Computed values

Within DFT-r2SCAN, tetragonal Cs2 F5 Ni1 [P4/mmm] (remark: doubtful) is found to have a hole mass (harmonic mean over directions) of 1.546 m_e. Fe2Te3 [R-3] was studied in SevenNet-0 (machine-learned potential) (remark: without LO-TO splitting), where its highest zone-center phonon frequency equals 171 cm⁻¹. MgZn5S4Se2 [P3m1] (at 4 GPa) was studied in DFT-PBEsol, where its volume equals 19.7 Å³ per atom. Within DFT-r2SCAN, trigonal Cl6 Fe1 In1 Mg1 [P312] is found to have a density of states within about 0.2 eV of the Fermi level of 0.642 states/eV per atom, a spin polarisation near the Fermi level of -43.66 % and a largest spin moment on one atom of 3.714 μB. triclinic Al1 In1 Li2 S2 Se1 Te1 [P1] was studied in DFT-PBEsol, where its density equals 3.684 g/cm³, its mean distance to the nearest neighbour equals 2.392 Å, its lattice constant a equals 5.870 Å, its lattice constant b equals 5.903 Å and its lattice constant c equals 17.05 Å. WCo4Pt [F-43m] was studied in DFT-PBEsol, where its density equals 14.68 g/cm³, its mean distance to the nearest neighbour equals 2.437 Å, its lattice constant a equals 6.527 Å and its mean distance from the W site to its 16 nearest neighbours equals 2.736 Å. Within rev-vdW-DF2, hexagonal Al2 Ti1 [P6₄22] is found to have a density of states within about 0.2 eV of the Fermi level of 1.256 states/eV per atom. Within r2SCAN+D3(BJ), monoclinic C₁₀H₁₆N₂O₃Te₄ [C2/c] (remark: without LO-TO splitting) is found to have a highest zone-center phonon frequency of 3298 cm⁻¹. rhombohedral Bi1 S2 Tl1 [R3m] was studied in WC, where its volume equals 26.3 Å³ per atom. Experiment gives Bi1 S2 Tl1 (R-3m) a volume of 26.59 Å³/atom (295 K, diffraction). tetragonal Co1 Pt1 Y2 [P4/mmm] (on the lattice of Y2CoNi) was studied in SevenNet-l3i5 (machine-learned potential), where its bulk modulus equals 115 GPa. Within LAK, monoclinic As1 Ga4 In3 P6 [Cm] is found to have a hole mass (harmonic mean over directions) of 0.253 m_e. Within MACE-MPA-0+D3(BJ) (machine-learned potential), tetragonal Ba2 O1 Te1 [P4/nmm] (-1% biaxial strain in the (001) plane) is found to have an energy relative to the unstrained cell of 2.068 meV/atom and a mean in-plane stress, positive in tension of -1.061 GPa.